{"compound": "KNb2O3N", "space_group": "Pmm2, no. 25", "method": "r2SCAN+rVV10", "maximum atomic magnetic moment μ_max [Bohr magnetons]": 0.33, "net magnetization [T]": 0.00, "energetic preference for ferromagnetism over the lowest-lying alternative ordering [meV per magnetic atom]": -16}
{"compound": "Sc2FeIr4SiB2", "space_group": "P4/mbm, no. 127", "method": "r²SCAN", "computed bandgap [eV]": 0.00}
{"compound": "Ni6Ge2P", "space_group": "P-62m, no. 189", "system": "pH: 7", "method": "a Pourbaix diagram (r2SCAN, with tabulated energies of ions and oxides)", "Pourbaix decomposition energy at pH 7 and 1.23 V [eV/atom]": 3.44, "atomic fraction lost to dissolution or gas evolution at pH 7 and 1.23 V (excluding O and H) [%]": 100, "V(O-containing solid products)/V(parent) at pH 7, E = 1.23 V": 0.0}
{"compound": "Li2PdO2", "space_group": "Immm", "method": "GGA-PBE", "density ρ [g/cm^3]": 4.76, "E_hull (compound itself excluded from the hull) [meV per atom]": -35, "cohesive energy Ec [eV/atom]": 4.00, "measured": "density = 4.85 g/cm³ (Li2CuO2 type, single crystal, X-ray density, single-crystal X-ray diffraction)"}
{"compound": "Ba2AgO3", "space_group": "Immm", "method": "HSE", "density ρ [g/cm^3]": 6.58}
{"compound": "RbTi(CO3)2", "space_group": "P63/mmc", "method": "r2SCAN+rVV10", "G [GPa]": 22, "Young modulus [GPa]": 58}
{"compound": "CuNiO2", "space_group": "C2/m, no. 12", "method": "r2SCAN+U", "V/N [Å³ per atom]": 9.6}
{"compound": "Sr5Fe6O8N4", "space_group": "C2, no. 5", "method": "r²SCAN", "density ρ [g/cm^3]": 4.42, "cohesive energy Ec [eV/atom]": 5.07}
{"compound": "RaMgAcTaO6", "space_group": "P4_2/mmc, no. 131", "method": "r2SCAN, of the electrons alone", "refraction index": 2.065, "birefringence": 0.005}
{"compound": "LaNiCu3Zn", "space_group": "P-6m2", "method": "r²SCAN", "magnetization M [μ_B/atom]": 0.00}
{"compound": "avogadrite (KBF4)", "space_group": "Pnma, no. 62", "method": "r2SCAN+rVV10", "magnetization M [μ_B/atom]": 0.00}
{"compound": "Li3FeF6", "space_group": "R3, no. 146", "method": "r2SCAN+U", "heat of formation [eV/atom]": -2.97}
{"compound": "Cu2ZnO2", "space_group": "P4_12_12, no. 92", "method": "r²SCAN", "heat of formation [eV/atom]": -0.90}
{"compound": "CaAu4Cd2", "space_group": "I4/mmm, no. 139", "method": "r²SCAN", "V/N [Å³ per atom]": 20.3}
{"compound": "Pb3BrF5", "space_group": "Pmn2_1, no. 31", "method": "GGA-PBE", "magnetization M [μ_B/atom]": 0.00}
{"compound": "BiReO5", "space_group": "P2_1, no. 4", "method": "r2SCAN+rVV10", "V/N [Å³ per atom]": 15.9}